First-principles data

[r2SCAN+U] tetragonal Ni2ZrO4 (No. 76): calculated E_g (direct) = 2.73 eV
[DFT-r2SCAN] rhombohedral KClF6 (No. 148), (11-20) slab: ionization potential (IP) = 8.3 eV
[r2SCAN+U+rVV10] monoclinic BiNi3O6 (No. 5): density = 6.98 g/cm³, energy above the lowest-energy combination of other phases = 143 meV atom⁻¹
[DFT-r2SCAN] trigonal Ti5Mn4 (No. 164): formation energy = -0.1 eV atom⁻¹
[DFT-HSE06] monoclinic BiPaPuO6 (No. 12): calculated E_g (direct) = 3.01 eV, density = 10.75 g/cm³, energy above the lowest-energy combination of other phases = 1 meV atom⁻¹
[DFT-r2SCAN] orthorhombic SnGe (No. 51): calculated band gap E_g = 0.0 eV
[r2SCAN+rVV10] monoclinic AgSnBr3 (No. 8): density = 5.14 g/cm³, cohesive energy E_c = 2.85 eV atom⁻¹
[DFT-r2SCAN] orthorhombic ZnAuF3 (No. 61): density = 7.97 g/cm³, energy above the lowest-energy combination of other phases = 57 meV atom⁻¹, cohesive energy E_c = 3.33 eV atom⁻¹
[DFT-HSE06] tetragonal ReOCl4 (No. 79): calculated E_g (direct) = 2.01 eV
[DFT-HSE06] trigonal elemental sulfur (S) (No. 154): calculated band gap E_g = 3.0 eV [observed: S (orthorhombic, Fddd): band gap = 2.6 eV]
[r2SCAN+rVV10] orthorhombic Mg3VN2Se2 (No. 63) (remark: the magnetic order is undecided): total magnetic moment per atom = 0.0 μB/atom
[DFT-r2SCAN] monoclinic niobium oxide phosphate (NbO(PO4)) (No. 9): shear modulus μ = 47 GPa, E = 113 GPa
[r2SCAN+rVV10] rhombohedral CuMgCrTe3 (No. 160) (remark: the magnetic order is undecided): largest site-resolved magnetic moment = 3.28 μB, saturation magnetisation μ_0M_s = 0.24 T, absolute spin polarisation at the Fermi level = 67 %, energetic preference for ferromagnetism over the lowest-lying alternative ordering = 0.0 meV per magnetic atom
[DFT-r2SCAN] tetragonal molybdenum monocarbide (MoC) (No. 105): total magnetic moment per atom = 0.0 μB/atom
[r2SCAN+rVV10] triclinic BiIn2O5 (No. 1): total magnetic moment per atom = 0.0 μB/atom
[DFT-r2SCAN] Mo2Be6C5 (R-3m): total magnetic moment per atom = 0.0 μB/atom
[r2SCAN+rVV10] monoclinic CrP2N5 (No. 14): density = 3.40 g/cm³, energy above the lowest-energy combination of other phases = 5 meV atom⁻¹, cohesive energy E_c = 4.89 eV atom⁻¹
[DFT-r2SCAN] monoclinic Cu2Mg2O3 (No. 6): formation energy = -1.9 eV atom⁻¹
[DFT-HSE06] Sr3La3Al3Ti2ReO18 (Cm): calculated band gap E_g = 2.5 eV
[DFT-r2SCAN] rhombohedral TaWC2 (No. 166): calculated band gap E_g = 0.0 eV
[DFT-r2SCAN] Ta3W (P4/mmm), (112) surface: work function φ = 4.3 eV
[r2SCAN+rVV10] rhombohedral HgMoS2 (No. 160): total magnetic moment per atom = 0.0 μB/atom
[DFT-r2SCAN] monoclinic TiNi5Ge (No. 8): total magnetic moment per atom = 0.0 μB/atom
[r2SCAN+DMFT at 600 K, paramagnetic] tetragonal BaNb5O8 (No. 83): effective mass enhancement from dynamical mean-field theory = 1.10, DMFT electronic specific heat coefficient per formula unit = 4.9 mJ/(mol K²), maximum root-mean-square z component of the instantaneous local moment in DMFT = 1.53 μB, largest persistent on-site moment along one axis in the paramagnetic DMFT solution = 0.07 μB, paramagnetic DMFT band gap = 0.0 eV
[DFT-PBEsol] cubic TiTaMn2 (No. 225): formation energy = -0.3 eV atom⁻¹
[DFT-r2SCAN] orthorhombic YAsS (No. 62): volume = 21 Å^3/atom
[DFT-PBEsol] cubic ZrTiMn4 (No. 216), (100) slab: E_surf = 3.1 J m-2
[r2SCAN+U, by a search for non-collinear orders] rhombohedral sodium cuprate(III) (NaCuO2) (No. 166): net magnetisation with non-collinear spins allowed = 0.00 μB per formula unit
[r2SCAN+rVV10] orthorhombic In2GeTe4 (No. 36): calculated band gap E_g = 0.4 eV
[DFT-HSE06] Mg3SbN (Pm-3m): calculated E_g (direct) = 1.56 eV [observed: Mg3SbN (Pm-3m): smallest direct gap = 1.3 eV (film, 295 K, optical absorption onset)]
[r2SCAN+rVV10] Ga5BiP4 (P1): volume = 21 Å^3/atom
[r2SCAN+U] hexagonal Zn4FeScO7 (No. 194): formation energy = -2.1 eV atom⁻¹